{"compound": "pyrophyllite dehydroxylate (Al2Si4O11)", "system": "+2.25% biaxial strain in the (001) plane", "method": "DD-PBE0", "calculated VBM–CBM gap [eV]": 8.5}
{"compound": "rhombohedral ScLiSTe", "space_group": "R-3m", "method": "DFT-HSE06", "calculated VBM–CBM gap [eV]": 2.2}
{"compound": "LaAlH6", "space_group": "Fm-3m", "method": "DD-RSH-CAM", "calculated VBM–CBM gap [eV]": 4.2}
{"compound": "triclinic Pt2Te2ClF3", "space_group": "P1", "method": "DFT-HSE06", "calculated VBM–CBM gap [eV]": 2.2}
{"compound": "rhombohedral magnesium monoxide", "space_group": "R3m", "system": "on the lattice of ZnO", "method": "HSEsol", "calculated VBM–CBM gap [eV]": 5.3, "experiment": "unstrained MgO (Fm-3m): band gap 7.8 eV"}
{"compound": "HgTe", "space_group": "P42/mnm", "method": "LDA (VWN)", "calculated VBM–CBM gap [eV]": 0.0, "experiment": "HgTe (F-43m): band gap 0 eV (a semimetal, at an unstated temperature)"}
{"compound": "tetragonal RbK2ReO4", "space_group": "I-4", "system": "at 15 GPa", "method": "DFT-HSE06", "calculated VBM–CBM gap [eV]": 3.7}
{"compound": "orthorhombic MgRuIn", "space_group": "Pmmm", "method": "DFT-HSE06", "calculated VBM–CBM gap [eV]": 0.0}
{"compound": "cubic Ra2HgSeO6", "space_group": "Fm-3m", "method": "DFT-HSE06", "remark": "doubtful", "calculated VBM–CBM gap [eV]": 0.2}
{"compound": "triclinic Ta4Nb", "space_group": "P-1", "method": "DFT-HSE06", "calculated VBM–CBM gap [eV]": 0.0}
{"compound": "Sr2Cr3As2O2", "space_group": "I-4m2", "system": "at 8 GPa", "method": "DFT-PBEsol", "calculated VBM–CBM gap [eV]": 0.0}
{"compound": "Zn2Ga3AlO8", "space_group": "R-3m", "system": "+3% biaxial strain in the (0001) plane", "method": "DFT-HSE06", "calculated VBM–CBM gap [eV]": 4.3}